First-principles data

Within TM, tetragonal B2AsSb [No. 115] is found to have an atomic volume of 15.5 Å³/atom. Within PBEsol, rhombohedral hafnium cobalt nickel silicide (HfCoNiSi3) [No. 160] (at 4 GPa) is found to have an atomic volume of 14.0 Å³/atom. Within HSE06, orthorhombic lanthanum titanium aluminum carbide (La3Ti3Al2C2) [No. 69] is found to have an atomic volume of 20.8 Å³/atom. Within r²SCAN+D3(BJ), HfZr3S3Se5 [P3m1] is found to have an atomic volume of 24.4 Å³/atom. Within PET-OMat-S (machine-learned potential), rhombohedral copper nickel tin antimonide (Cu4Ni2Sn3Sb3) [No. 155] is found to have an atomic volume of 18.7 Å³/atom. Within LDA, orthorhombic tin mercury selenide (SnHgSe2) [No. 59] is found to have an atomic volume of 26.2 Å³/atom. SNF [P-421c] (at 2 GPa) was studied in HSE06+D3(BJ), where its atomic volume equals 13.3 Å³/atom. Within r2SCAN, cubic RhPb2 intermetallic [No. 225] is found to have an atomic volume of 24.1 Å³/atom. Experiment gives RhPb2 (I4/mcm) a volume of 21.64 Å³/atom (diffraction).